DFT results

Compound	Space group	Theory	Result	experimental value
RbO2	Immm	r²SCAN	average volume per atom 19.6 A^3/atom	RbO2 (I4/mmm): volume = 21.23 Å³/atom (diffraction)
cubic double perovskite barium magnesium tungstate	-	G0W0 with the Bethe-Salpeter equation (from r²SCAN)	computed optical gap E$_{opt}$ from G_0W_0 plus the Bethe-Salpeter equation 3.73 eV; lowest G₀W₀-BSE excitation energy at Q = 0 3.79 eV; computed excitonic binding energy entering the optical bandgap 1.04 eV	-